GeZnO$_{2}$ (space group R-3m, rhombohedral)
functional: MACE-MPA-0 (machine-learned potential)
E$_{form}$: -1.0 eV per atom

baddeleyite-type TaNO, uniaxially strained by -1.2% along [001]
functional: PET-OMAD-S (machine-learned potential)
V/N: 11 A^3/atom
expt.: unstrained TaNO (P21/c): volume = 10.66 Å³/atom (diffraction)

barium strontium titanium oxide (Ba$_{2}$SrTi$_{3}$O$_{9}$) (space group Pmm2, orthorhombic), uniaxially strained by -1% along [100]
functional: rigid-ion Morse (force field)
remark: doubtful
total energy per atom referenced to zero strain: 0.578 meV per atom
uniaxial stress σ (positive in tension): -1.476 GPa

chalcopyrite GaCuTe$_{2}$
functional: MS2
calculated min. direct gap: 0.390 eV
expt.: band gap = 1.23 eV (chalcopyrite)

tin silicide (Sn$_{3}$Si$_{7}$) (space group I-4m2, tetragonal), uniaxially strained by -0.75% along [001]
functional: r2SCAN
⟨ε$_{⊥}$⟩: 0.217 %

L10 NiFe, -1% equibiaxial strain in (001)
functional: rSCAN
net magnetization: 1.7 μB/atom
expt.: unstrained Fe0.5Ni0.5 (alloy, Fm-3m): saturation moment per atom = 1.69 μB (experimental value quoted from Swartzendruber et al.)

Al2AsSb (space group R3m)
functional: PBE+D3(BJ)
orientationally averaged effective hole mass (harmonic average): 0.201 mₑ

titanium selenide (TiSe$_{2}$), ultrathin sheet
functional: PBEsol
work function φ: 5.3 eV